When a freestanding sheet of ordered MoSe1.75S0.25 is calculated with MS2, the effective mass of electrons is 0.57 m0.
We ran r2SCAN+D3(BJ) on ordered Ge0.5Si0.5C in R3m, #160 (pressure: 1.5 GPa) and found that its calculated E_gap is 0.0 eV.
We ran GGA-PBEsol on ErPt5 in P6/mmm and found that its density of electronic states g(E) within roughly 0.2 eV on either side of the Fermi level is 1.413 states/eV per atom, its spin polarization near EF is -53.07 % and its maximum spin magnetic moment on a single atom is 2.535 Bohr magnetons.
We ran Stillinger-Weber (force field) on Zn6S2Se3Te in P3m1, #156 and found that its incompressibility is 87 GPa.
When Al2GaInO6 in R3, #146 (+1.6% uniaxial strain parallel to [0001]) is calculated with SevenNet-l3i5 (machine-learned potential), the energy relative to the unstrained structure is 2.172 meV/atom and the σ_uniaxial (tensile > 0) is 4.316 GPa.
When Rb3AgMnO4 in C2/c is calculated with PBE+U, the maximum spin magnetic moment on a single atom is 3.780 Bohr magnetons.
When NbScC2 in P4/mmm, #123 is calculated with GGA-PBEsol, the volume is 11 Å³ per atom.
We ran PET-OMAD-S (machine-learned potential) on RbYS2 in R-3m (+1% biaxial strain in the (11-20) plane) and found that its volume is 27 Å³ per atom. When unstrained RbYS2 (R-3m) is measured, the volume is 26.95 Å³/atom (302 K, diffraction).
When In4Te2SeS in P3m1 (-3% biaxial strain in the (0001) plane) is calculated with PBE+D3(BJ), the lattice strain perpendicular to the (0001) planes is 2.064 %.
When Al4Mg in R-3m, #166 is calculated with GGA-PBE, the density of electronic states g(E) within roughly 0.2 eV on either side of the Fermi level is 0.427 states/eV per atom.
When Mo4S3Se3Te2 in P3m1, #156 (biaxially strained by +0.8% in the (0001) plane) is calculated with PET-OMat-S+D3(BJ) (machine-learned potential), the volume is 20 Å³ per atom.
When Sn2TaS5Se in P3m1, #156 is calculated with r2SCAN+rVV10, the density of electronic states g(E) within roughly 0.2 eV on either side of the Fermi level is 0.237 states/eV per atom.
We ran GGA-PBE on In2B2N3Sb in Amm2, #38 (remark: doubtful) and found that its volume is 22 Å³ per atom.
When ordered Sn0.25Si0.25Ge0.5 in R3m, #160 (biaxially strained by -3% in the (0001) plane) is calculated with GGA-PBEsol, the volume is 24 Å³ per atom.
We ran GGA-PBEsol on GaAgTe2 in I-42d, #122 and found that its ρ_calc is 6.025 g cm⁻³, its nearest-neighbor distance averaged over all atoms is 2.663 angstrom, its unit cell dimension a is 6.270 angstrom, its length of lattice vector c is 12.14 angstrom and its mean Te-site bond distance (CN = 4) is 2.687 angstrom. Measurements on GaAgTe2 (I-42d) find a density of 6.08 g/cm³ (chalcopyrite, 298 K) and a = 6.288, c = 11.94 Å.
When TaBiPb2O6 in P4/mmm, #123 is calculated with vdW-DF-C09 (remark: doubtful), the density of electronic states g(E) within roughly 0.2 eV on either side of the Fermi level is 0.168 states/eV per atom.
When AlAs (biaxially strained by -3% in the (001) plane) is calculated with GW (G₀W₀@LDA), the calculated minimum direct energy gap is 2.460 eV. In the lab, unstrained AlAs (F-43m) shows a smallest direct gap of 3.1 eV (300 K, at Gamma).
When CdSnS2 in P4/mmm, #123 is calculated with LDA, the volume is 21 Å³ per atom.
We ran GGA-PBE on NiPdCo2As2 in P-62m, #189 and found that its ρ_calc is 9.117 g cm⁻³, its nearest-neighbor distance averaged over all atoms is 2.390 angstrom, its unit cell dimension a is 6.487 angstrom, its length of lattice vector c is 6.489 angstrom and its mean Pd-site bond distance (CN = 4) is 2.455 angstrom.
We ran GGA-PBEsol on YSc2Al2N5 in R3m (R3m order with 30% unlike pairs) and found that its volume is 11 Å³ per atom.
We ran TPSS on ordered W0.25Mo0.75N in P-3m1, #164 and found that its density of electronic states g(E) within roughly 0.2 eV on either side of the Fermi level is 0.362 states/eV per atom.
When IrSrBa2O6 in Fm-3m, #225 (-2% uniaxial strain parallel to [001]) is calculated with PET-OMat-S (machine-learned potential) (remark: not the ground state), the volume is 16 Å³ per atom. When unstrained IrSrBa2O6 (R-3m) is measured, the volume is 15.63 Å³/atom (298 K, diffraction).
When CuAu3Pd in P3m1, #156 is calculated with optB88-vdW, the density of electronic states g(E) within roughly 0.2 eV on either side of the Fermi level is 0.338 states/eV per atom.
When ScYO3 in P63/mmc, #194 is calculated with MS2 (remark: doubtful: it includes the strain energy of another functional's geometry), the formation enthalpy is -3.7 eV per atom.
We ran PBE0@PBE on SnGeSi14 in P-42m (-1.5% uniaxial strain along [100]) and found that its calculated minimum direct energy gap is 1.331 eV.
We ran WC on cubic CsPbBr3 in Pm-3m and found that its volume is 41 Å³ per atom. When it is measured, the volume is 40.45 Å³/atom (diffraction).
We ran GGA-PBE on Zn5MgO6 in Cm, #8 (+1.2% uniaxial strain parallel to [001]) and found that its unit cell dimension a is 11.95 angstrom, its b is 3.281 angstrom, its length of lattice vector c is 7.854 angstrom, its ρ_calc is 4.988 g cm⁻³, its nearest-neighbor distance averaged over all atoms is 1.999 angstrom and its shortest bond length from O to its first coordination sphere is 1.982 angstrom.
When PbZrSn2O6 in Fm-3m, #225 is calculated with optB88-vdW (remark: doubtful: it includes the strain energy of another functional's geometry), the formation enthalpy is -1.8 eV per atom.
When D022 TaNi3 in I4/mmm is calculated with GGA-PBEsol, the formation enthalpy is -0.4 eV per atom.
We ran LAK on NiBaF4 in Cmc21, #36 (-0.75% uniaxial strain parallel to [100]) and found that its net magnetization is 0.3 μ_B/atom.
When Ga5AlP3As3 in Cm (+2% uniaxial strain along [100], other dimensions held) is calculated with HSE06@PBE, the calculated E_gap is 1.8 eV.
We ran SevenNet-l3i5 (machine-learned potential) on Hf3Al3C5 in P63/mmc (+1% biaxial strain in the (10-10) plane) and found that its volume is 12 Å³ per atom.